Computed values

Within RPBE, 2-MnP4 is found to have a site-resolved spin magnetic moment of Mn of 0.00 Bohr magnetons. MnGeAs2 (I-42d) was studied in r2SCAN meta-GGA, where its site-resolved spin magnetic moment of Mn equals 4.09 Bohr magnetons. Mn5Si3O12 garnet was studied in r²SCANh, where its site-resolved spin magnetic moment of Mn equals 4.38 Bohr magnetons. half-Heusler MnNiSb (F-43m) was studied in r²SCANh, where its site-resolved spin magnetic moment of Mn equals 4.05 Bohr magnetons and its site-resolved spin magnetic moment of Ni equals 0.10 Bohr magnetons. As measured, it has an ordered moment of 3.85 μB (for Mn, XMCD sum rules) and an ordered moment of 0.19 μB (for Ni, at 15 K, by polarised neutron scattering).